Computed values

When SrPd3Ga2 (space group P6/mmm) is calculated with r2SCAN meta-GGA, the mean atomic volume is 18.4 Å^3/atom.
When a Pd8Au2Hg(40-3) slab (space group C2/m) is calculated with r2SCAN meta-GGA, the WF is 5.12 eV.
When an Er3PdSn3(20-1) slab (space group C2/m) is calculated with r2SCAN meta-GGA, the WF is 3.35 eV.
We ran r²SCANh on LaGaTe2 (space group Cmcm) and found that its magnetic moment per atom is 0.00 Bohr magnetons per atom.
When Ni31In (space group I4/mmm) is calculated with r2SCAN meta-GGA, the mean atomic volume is 10.8 Å^3/atom.
When CuZn2AlS4 (space group I-42m) is calculated with B3LYP, the enthalpy of formation is -1.06 eV per atom.
When InAsTe3 (space group R3m) is calculated with HSE06 hybrid DFT, the theoretical Eg^dir is 0.92 eV.
We ran r2SCAN meta-GGA on interstitial Al in PtB (space group R-3m) (remark: with the framework broken) and found that its binding energy Eb of one inserted Al atom is -0.04 eV.
When Sr4Hf3O10 (space group I4/mmm) is calculated with r2SCAN meta-GGA, the mean atomic volume is 14.5 Å^3/atom.
We ran r²SCAN+rVV10 on Zn2ScSbO6 (space group R3) and found that its enthalpy of formation is -2.24 eV per atom.
We ran r2SCAN meta-GGA on chalcopyrite copper aluminum disulfide and found that its enthalpy of formation is -0.97 eV per atom.
We ran r2SCAN meta-GGA on BSe (boron monoselenide) (space group R-3m) and found that its ε∞ (r2SCAN) is 6.78.
We ran MS2 on SmPt4Al6 (space group P-6m2) and found that its enthalpy of formation is -1.02 eV per atom.
When Al8GeO14 (space group Pmc2_1) is calculated with r2SCAN meta-GGA, the bulk modulus K is 137 GPa.
When Heusler Pd2HfAl (space group Fm-3m) is calculated with r2SCAN meta-GGA, the mean atomic volume is 16.3 Å^3/atom.
We ran r²SCAN+rVV10 on CsSb2S4 (space group P-1) and found that its mean atomic volume is 28.1 Å^3/atom.
When In2(CN2)3 (space group R-3c) is calculated with r²SCAN+rVV10, the enthalpy of formation is -0.07 eV per atom.
We ran HSE06 hybrid DFT on Bi6O8S (space group C2/m) and found that its magnetic moment per atom is 0.00 Bohr magnetons per atom.
When the (110) surface of Ga2AsS (space group P4/mmm) is calculated with r2SCAN meta-GGA, the r²SCAN adsorption energy E_ads of molecularly adsorbed H2O is -0.27 eV.
We ran r²SCAN+rVV10 on a Ca3AuN(211) slab (space group Pm-3m) and found that its surface energy is 0.97 J/m^2.
When Ag2Zn(SCN)4 (space group C2/c) is calculated with r²SCAN+rVV10, the magnetic moment per atom is 0.00 Bohr magnetons per atom.
When the H_i defect in CuBC4N4 (copper(I) tetracyanoborate) (space group P-43m) is calculated with the study of a defect in DD-RSH-CAM (with r²SCAN's lattice and size correction), the EC − ED (DD-RSH-CAM) is 4.92 eV, the EA − E_VBM of the defect (DD-RSH-CAM) is 5.38 eV, the depth of the deepest CTL from the closest band edge (DD-RSH-CAM functional) is 2.69 eV and the DD-RSH-CAM formation energy of H_i⁺ at the VBM referenced to H2 gas is -1.23 eV.
We ran DFT-LDA on acanthite silver sulfide and found that its bulk modulus K is 64 GPa.
We ran G0W0 with spin-orbit coupling on Cs5P2I (space group I4/mcm) and found that its theoretical band gap is 1.06 eV.
In the lab, YCrO4 (I41/a) shows a bulk modulus of 151 GPa (powder, XRD in diamond-anvil cell). When YCrO4 (yttrium chromate(V)) (space group I4_1/a) is calculated with r2SCAN meta-GGA, the bulk modulus K is 155 GPa.
When half-Heusler ErPdSb is calculated with r2SCAN meta-GGA, the enthalpy of formation is -1.25 eV per atom.
When a La2Pd4Al3(041) slab (space group Cmce) is calculated with DFT (PBEsol), the surface energy is 1.28 J/m^2.
When ZnAl2GeN4 (space group I-42m) is calculated with DD-r²SCANH with spin-orbit coupling, the theoretical band gap is 4.95 eV.
Measurements on LiInSi2O6 (C2/c) find a volume of 11.19 Å³/atom (diffraction). We ran r2SCAN meta-GGA on LiInSi2O6 (space group C2/c) and found that its mean atomic volume is 11.3 Å^3/atom.
Experiment gives Rb2Ge2S5 (monoclinic) a density of 3.11 g/cm³ (calculated from lattice parameters, X-ray). When Rb2Ge2S5 (space group C2/c) is calculated with r²SCAN+rVV10, the density ρ is 3.09 g cm⁻³, the formation energy with respect to competing phases is -39 meV/atom and the cohesion energy is 3.72 eV per atom.
We ran r2SCAN meta-GGA on B2 YIr and found that its bulk modulus K is 137 GPa.
When BaThCl6 (space group P-6) is calculated with r²SCAN+rVV10, the shear modulus G is 15 GPa and the E-modulus is 39 GPa.